Ca2AuGaO4 (P4/mmm) / MACE-MPA-0 (machine-learned potential) / atomic volume: 13.5 Å³ per atom
Rb2LiLuCl6 (R-3m), on the lattice of Cs2LiLuCl6 / LDA / electron band mass: 0.60 mₑ
GaNbO2Se2 (Cmmm) / PBE (remark: doubtful: it includes the strain energy of another functional's geometry) / enthalpy of formation: -1.11 eV atom⁻¹
2H-copper indium oxide (P6_3/mmc) / PET-OMat-S (machine-learned potential) / softest optical mode frequency at q = 0 (negative if unstable): 45.80 cm⁻¹
Na2ZrMoO6 (R3) / PET-MAD-S 1.6+D3(BJ) (machine-learned potential) / softest optical mode frequency at q = 0 (negative if unstable): 93.86 cm⁻¹
cubic cesium tin iodide (Pm-3m), ε_biax = -1.6% in the (111) plane / PBE / atomic volume: 49.5 Å³ per atom; vs experiment: unstrained CsSnI3 (Pnma): volume = 43.59 Å³/atom (300 K, diffraction)
PtNiGeSi (P2_1/m), +3% [010] uniaxial strain / PET-MAD-S 1.6 (machine-learned potential) / energy difference ΔE with respect to the unstrained lattice: 3.955 meV/atom / uniaxial stress (+ tensile, − compressive): 2.934 GPa
NaNO2 (Imm2), -1.6% uniaxial strain along [001] / MACE-MPA-0+D3(BJ) (machine-learned potential) / atomic volume: 13.2 Å³ per atom; vs experiment: unstrained NaNO2 (Imm2): volume = 13.92 Å³/atom (diffraction)
SrCaTiSnO6 (Pmmm) / PBEsol / atomic volume: 12.4 Å³ per atom
NbAs (niobium arsenide) (I4_1md) / PBEsol / atomic volume: 17.1 Å³ per atom; vs experiment: volume = 17.39 Å³/atom (diffraction)
PdPt3O3Te (Pm) / PBEsol (remark: doubtful) / N(E) within ~0.2 eV of EF: 0.301 states/eV per atom
Pb3ZrHfSnO9 (Pm) / PBEsol / atomic volume: 14.1 Å³ per atom
MoTaS4 (P-6m2) / LDA / N(E) within ~0.2 eV of EF: 0.396 states/eV per atom
Al2NP (P-6m2) / rev-vdW-DF2 / enthalpy of formation: 0.06 eV atom⁻¹
Nb2MnFe (P4/mmm) / WC / net magnetization: 0.21 μB per atom
MoSeTe (P-6m2), sheared by +4.5% between the [11-20] and [0001] axes / HSE06@PBE / theoretical bandgap energy: 0.80 eV
CaSnO2S (P4/mmm) / PBE / elastic stiffness coefficient c44: 33.79 GPa / Poisson's ratio (Hill): 0.258 / longitudinal acoustic velocity (polycrystalline average): 6.280 km/s / transverse wave speed cT in a polycrystalline solid: 3.587 km/s / θD^el: 461.1 K
BaHg (Pm-3m), +2% biaxial strain in the (001) plane / r²SCAN / N(E) within ~0.2 eV of EF: 0.724 states/eV per atom / ⟨vF⟩: 6.540 10⁵ m/s / mean in-plane normal stress in the tension-positive convention: 1.061 GPa
ReMoO6 (Imma), under 4.5 GPa pressure / PBEsol / N(E) within ~0.4 eV of EF: 0.162 states/eV per atom
AsTe (Fm-3m), ε_biax = +0.5% in the (001) plane / PBEsol (remark: without LO-TO splitting) / ω_max(Γ): 150 cm⁻¹
Nb3P (I-42m), keeping the Mo3P lattice / r²SCAN / theoretical bandgap energy: 0.00 eV; vs experiment: unstrained Nb3P (Ti3P type (tP32), P42/n): band gap = 0 eV (a metal, no gap)
HfZrO4 (HZO) (Pc), ε_biax = -2.4% in the (001) plane / PET-OMAD-S (machine-learned potential) / energy difference ΔE with respect to the unstrained lattice: 14.85 meV/atom / mean in-plane normal stress in the tension-positive convention: -8.883 GPa
Zn5S4Se (Immm) / MACE-MPA-0 (machine-learned potential) / atomic volume: 17.1 Å³ per atom
ZrMoPt4Si6 (Pm), -1.5% [001] uniaxial strain / PBEsol / N(E) within ~0.4 eV of EF: 0.282 states/eV per atom / energy difference ΔE with respect to the unstrained lattice: 2.347 meV/atom / uniaxial stress (+ tensile, − compressive): -3.301 GPa